Simulation summary

1. Heusler Co2FeSn in Fm-3m: HSE12s lowest zone-center optical phonon frequency (negative if imaginary) 174.0 cm^-1
2. NaSr2AcTe3Se in Pm: DFT (PBEsol) hole effective mass (harmonic mean over directions) 0.483 m₀, isotropic shear modulus μ (Hill approximation) 20.89 GPa, aggregate Young's modulus Y (VRH) 52.63 GPa, highest phonon frequency at q = 0 for the cell used in the calculation 157.6 cm^-1, mixing energy relative to NaSr₂AcTe₄ and NaSr₂AcSe₄ in the P2/m structure 4.087 meV atom⁻¹, Poisson's ratio from the Hill-averaged bulk and shear moduli 0.260
3. Ba2Ag2S2Se in C2/m, +1.5% biaxial strain in the (001) plane: DFT-LDA E_strain 3.930 meV atom⁻¹, mean in-plane stress (negative in compression) 1.543 GPa
4. In₇P₅Sb₂ in R3m: HISS volume 27.6 A^3/atom
5. Al7P4As3 in R3m: DFT (PBEsol) ΔEf -0.51 eV/atom
6. ScAuAg in I4mm: r2SCAN meta-GGA volume 18.4 A^3/atom
7. ZrVSb in I4/mmm: SOGGA11 volume 20.3 A^3/atom
8. TaZn₃ in P4/mmm: r2SCAN+SOC electronic DOS in a window of about ±0.2 eV centered on the Fermi energy 0.245 states/eV per atom
9. CaAgRhH₆ in F4̄3m, -0.75% [001] uniaxial strain: DFT (PBEsol) volume 9.1 A^3/atom
10. tungsten phosphide in I4₁md: rSCAN electronic DOS in a window of about ±0.2 eV centered on the Fermi energy 0.508 states/eV per atom, average Fermi velocity 4.931 10⁵ m/s
11. ScZnInO₄ in Imma: DFT (PBEsol) ΔEf -2.25 eV/atom
12. LiRuCl6 in P-1: DFT (PBEsol) isotropic shear modulus μ (Hill approximation) 11.94 GPa, aggregate Young's modulus Y (VRH) 29.93 GPa, largest local magnetic moment (spin contribution) 1.497 μB, Poisson's ratio from the Hill-averaged bulk and shear moduli 0.253, polycrystalline longitudinal sound velocity 3.384 km s⁻¹, shear sound speed (polycrystalline) 1.946 km s⁻¹
13. Sc₄Ge₂Br₃Cl in Cm, at the lattice parameters of Y₄Ge₂Br₃Cl: rVV10 calculated electronic band gap 0.33 eV
14. MgCu2SiS4 in Pmn21, -2.4% biaxial strain in the (010) plane: r2SCAN meta-GGA E_strain 9.060 meV atom⁻¹, mean in-plane stress (negative in compression) -3.229 GPa
15. PbCu₂O₃ in P2/m: r2SCAN meta-GGA volume 13.7 A^3/atom
16. WAl in Fd-3m: vdW-DF2 lowest zone-center optical phonon frequency (negative if imaginary) 135.5 cm^-1
17. ScBi₃Se₆ in R3m: HSE06+D3(BJ) calculated minimum direct band gap 1.188 eV
18. Ac2Lu2Te3S3 in Cm: DFT (PBEsol) ΔEf -1.79 eV/atom
19. CdSn4Se5 in I4/m: r2SCAN meta-GGA volume 26.6 A^3/atom
20. Ga₂Se₂Te in I4₁md: r2SCAN meta-GGA a-axis lattice constant 7.342 Å, unit-cell parameter c 10.82 Å, density ρ 4.838 g/cc, average nearest-neighbor distance 2.453 Å, shortest Se–neighbor distance in the first coordination shell 2.425 Å, d_max from Se to its first coordination shell 2.474 Å; vs expt.: a = 7.261, c = 10.72 Å (diffraction)
21. ordered InP₀.₅Sb₀.₅ in Cm: HSE06 hybrid DFT calculated electronic band gap 0.49 eV
22. NaAgYInI6 in R3, +1% biaxial strain in the (0001) plane: GLLB-SC calculated electronic band gap 3.82 eV
23. BaPbTi₃O₈ in Cm: DFT-LDA (remark: doubtful: it includes the strain energy of another functional's geometry) mixing energy relative to Pb₂Ti₃O₈ and Ba₂Ti₃O₈ in the C2/m structure -13.16 meV atom⁻¹
24. Ta₂NbB₄ in Immm, at the lattice parameters of Ta₂VB₄: r2SCAN meta-GGA electron-phonon coupling constant λ 0.314, electronic MFP λe (T = 300 K) 14.70 nm